Crystal; Space group; Functional; Remark; Result; lab value
delafossite AuAlO2; R-3m; r²SCANh; -; formation energy -2.09 eV per atom; -
Hf3Pt; Cmcm; DFT (PBE); -; volume 20.9 Å³ per atom; -
TiV2C3; I4/mmm; r2SCAN meta-GGA; -; "density 5.54 g/cm³; energy above competing phases 63 meV/atom; cohesive energy 6.81 eV/atom; states at Fermi level 0.47 per eV per atom"; -
CeAgSi; P63mc; r2SCAN meta-GGA; -; bulk modulus 78 GPa; -
UIrS3; Pnma; DFT (PBE); -; net magnetic moment 0.43 μB per atom; -
stannite CuZn2GaSe4; I-42m; r2SCAN meta-GGA; -; electronic permittivity by r2SCAN 7.61; -
cubic K2LiAlF6; Fm-3m; GW (G0W0@r²SCAN); -; theoretical band gap 13.00 eV; -
FrFeF4; Pmma; r²SCAN+U fit to orders, Monte Carlo; -; Néel temperature by the fit to orders 183 K; -
FeAsO4; I-4; r²SCAN+U; -; "largest atomic moment 3.84 μB; magnetisation 0.00 T; lead of parallel spins over the best other order -10.5 meV per magnetic atom"; FeAsO4 (P21/c): ordered moment = 4.01 μB (for Fe, 4.2 K, time-of-flight neutron powder diffraction)
Cs3SeI; Pnma; r²SCAN+rVV10; the crystal is unstable; energy to give off solid I 3.09 eV per I atom; -
NaRh6Si4; P-6m2; r2SCAN meta-GGA; -; theoretical band gap 0.00 eV; -
ordered Ga0.5Al0.5P; P3m1; r²SCANh; -; volume 20.4 Å³ per atom; -
CsV2O5; Pmmn; r2SCAN meta-GGA; -; formation energy -2.58 eV per atom; -
EuTiO3; Imma; r2SCAN meta-GGA; -; volume 11.8 Å³ per atom; EuTiO3 (Pm-3m): volume = 11.91 Å³/atom (diffraction)
cubic CsCdBr3; -; r²SCAN+rVV10; -; "density 4.86 g/cm³; cohesive energy 2.79 eV/atom"; CsCdBr3 (hexagonal, P63/mmc): density = 4.77 g/cm³
Al(OH)F2; Cmm2; r2SCAN meta-GGA; -; bulk modulus 56 GPa; -